Computed values

compound & space group & system & method & remark & result & experimental value \\
\hline
pyrite-type palladium diselenide & - & (001) biaxial strain, ε = +4.5% & rVV10 & - & average DOS within approximately ±0.4 eV of the Fermi level 0.551 states/eV per atom; strain energy 19.15 meV per atom; average in-plane stress (tensile positive) 3.521 GPa & - \\
Hf2WSiO8 & I-4m2 & - & LAK & doubtful & average DOS within approximately ±0.4 eV of the Fermi level 0.422 states/eV per atom & - \\
CrVO4-type PVO4 & - & in the ferromagnetic phase & DFT-LDA & - & average DOS within approximately ±0.4 eV of the Fermi level 0.489 states/eV per atom; spin polarisation near the Fermi level 99.42 %; maximum atom-resolved spin moment 1.804 μB & PVO4 (Cmcm): ordered moment = 0.8 μB (for V, 2 K, neutron powder diffraction) \\
monoclinic TiSn2PtS8 & P2/m & - & optB88-vdW & - & average DOS within approximately ±0.4 eV of the Fermi level 0.172 states/eV per atom & - \\
tetragonal Mg3ScAg4 & P4/mmm & P4/mmm configuration, 50% heteroatomic pairs & DFT-LDA & - & average DOS within approximately ±0.4 eV of the Fermi level 0.435 states/eV per atom; energy per atom referenced to the Im-3m atomic arrangement -47.40 meV per atom & - \\
Hf4Mo2CN5 & P-3m1 & - & TPSS & - & average DOS within approximately ±0.4 eV of the Fermi level 0.393 states/eV per atom & - \\
CuO (copper(II) oxide) & - & two-dimensional (2D) nanosheet & DFT (PBEsol) & - & average DOS within approximately ±0.4 eV of the Fermi level 0.449 states/eV per atom & - \\
triclinic HfW3Se8 & P1 & - & GFN1-xTB (tight binding) & - & average DOS within approximately ±0.4 eV of the Fermi level 0.412 states/eV per atom; G_Hill 24.00 GPa; E_Hill 60.48 GPa; ν_VRH 0.260; longitudinal wave velocity of the polycrystalline aggregate 2.822 km/s; polycrystalline shear wave velocity 1.607 km/s & - \\
monoclinic W3NbO8 & P2/m & - & DFT (PBE) & - & average DOS within approximately ±0.4 eV of the Fermi level 0.364 states/eV per atom & - \\
cubic Fe3Sn & Fm-3m & in the ferromagnetic phase & DFT (PBE) & - & average DOS within approximately ±0.4 eV of the Fermi level 0.922 states/eV per atom; spin polarisation near the Fermi level -45.09 %; maximum atom-resolved spin moment 2.594 μB & Fe3Sn (D0_19, P63/mmc): ordered moment = 2.27 μB (for Fe, 77 K) \\
CuAu-I-type PtMn & - & +3% uniaxial deformation along [001] & DFT (PBEsol) & doubtful: the run may have ended in a false, metastable or unconverged electronic or spin state & average DOS within approximately ±0.4 eV of the Fermi level 0.608 states/eV per atom; maximum atom-resolved spin moment 3.438 μB; strain energy 7.276 meV per atom; uniaxial stress (tension positive) 5.996 GPa & unstrained PtMn (tetragonal, P4/mmm): ordered moment = 4.3 μB (for Mn, 290 K) \\
hexagonal Hf2ZrMoN4 & P-6m2 & P-6m2 configuration, 0% heteroatomic pairs & DFT (PBE) & - & average DOS within approximately ±0.4 eV of the Fermi level 0.394 states/eV per atom & - \\
trigonal Mo2Cu & P-3m1 & - & DFT (PBE) & - & average DOS within approximately ±0.4 eV of the Fermi level 0.933 states/eV per atom & - \\
rhombohedral Ti5W3C4 & R3m & (0001) biaxial strain, ε = +0.5% & DFT (PBEsol) & - & average DOS within approximately ±0.4 eV of the Fermi level 0.673 states/eV per atom; strain energy 0.771 meV per atom; average in-plane stress (tensile positive) 1.978 GPa & - \\
PtNi3Si4 & Pm & -0.8% biaxial strain in the (001) plane & TPSS & - & average DOS within approximately ±0.4 eV of the Fermi level 0.277 states/eV per atom & - \\
rhombohedral Al4HfNbC5 & R3m & using the Al4HfZrC5 cell parameters & revTPSS & - & average DOS within approximately ±0.4 eV of the Fermi level 0.205 states/eV per atom & - \\